Calculations on Li$_2$CaSiSe$_4$ (I$\bar{4}$) with DFT-PBEsol (remark: without LO-TO splitting) yield a highest zone-center phonon frequency of 406 cm⁻¹.
With PBEsol+D3, we obtain for BiSeO (I4/mmm) (+2% [001] uniaxial strain) an energy relative to the unstrained cell of 2.580 meV/atom and a uniaxial stress, positive in tension of 2.024 GPa.
With DFT-r2SCAN, we obtain for K$_3$In$_2$Br$_5$ (I4/mmm) a lowest optical phonon at the zone centre (negative if imaginary) of 11.79 cm⁻¹.
With rev-vdW-DF2, we obtain for LiSnP (P3m1) (remark: without LO-TO splitting) a highest zone-center phonon frequency of 296 cm⁻¹.
With BEEF-vdW, we obtain for BaSiP$_2$O$_8$ (C2/m) (external pressure of 3 GPa) a volume of 12 Å³ per atom.
With vdW-DF-cx, we obtain for MgZnO$_2$ (P$\bar{3}$m1) (external pressure of 5 GPa) a volume of 9 Å³ per atom.
With DFT-PBEsol, we obtain for La$_3$As$_2$Te (Immm) a density of states within about 0.2 eV of the Fermi level of 0.331 states/eV per atom, a shear modulus (Hill average) of 38.18 GPa, a Young's modulus (Hill average) of 96.59 GPa, a Poisson's ratio (Hill average) of 0.265, a longitudinal speed of sound in a polycrystal of 4.307 km/s and a transverse speed of sound in a polycrystal of 2.436 km/s.
With DFT-HSE06, we obtain for CuPS$_3$ (P4$_2$/mnm) (external pressure of 4 GPa) a calculated smallest direct gap of 2.368 eV. Experimentally, CuPS3 (P42/mnm) at ambient pressure has a band gap of 2.2 eV (298 K, UV-vis diffuse reflectance).
With DFT-HSE06, we obtain for HfZr$_5$Ga$_3$N$_3$ (Cm) a volume of 16 Å³ per atom.
Calculations on KNaBa$_2$Br$_6$ (R3) (+1.5% (0001) biaxial strain, out-of-plane dimension fixed) with evGW@r2SCAN yield a calculated smallest direct gap of 7.562 eV.
Calculations on CsNaIn$_2$O$_2$ (Cm) with MACE-MPA-0 (machine-learned potential) yield a shear modulus (Hill average) of 10.73 GPa, a Young's modulus (Hill average) of 27.80 GPa, a Poisson's ratio (Hill average) of 0.296, a longitudinal speed of sound in a polycrystal of 2.925 km/s, a transverse speed of sound in a polycrystal of 1.575 km/s and an elastic Debye temperature of 175.1 K.
Calculations on BiSbSSe$_2$ (P3m1) with DFT (LDA) (remark: without LO-TO splitting) yield a highest zone-center phonon frequency of 230 cm⁻¹.
Calculations on CaMgAgAuCd (C222$_1$) (fixed CaMgAgAuZn cell) with DFT-HSE06 yield a density of states within about 0.2 eV of the Fermi level of 0.413 states/eV per atom.
With SevenNet-l3i5 (machine-learned potential), we obtain for CaHe$_2$TiF$_6$ (Fm$\bar{3}$m) a formation energy of -2.9 eV per atom.
Calculations on LiTlCl2 (Cmcm) (on the lattice of LiTlBr2) with DFT-r2SCAN yield a lowest optical phonon at the zone centre (negative if imaginary) of -30.97 cm⁻¹, a mean electronic relative permittivity of 3.060 and a long-wavelength refractive index (mean over directions) of 1.749.
With r2SCAN+rVV10, we obtain for Sn$_3$MgO$_4$ (Amm2) a volume of 17 Å³ per atom.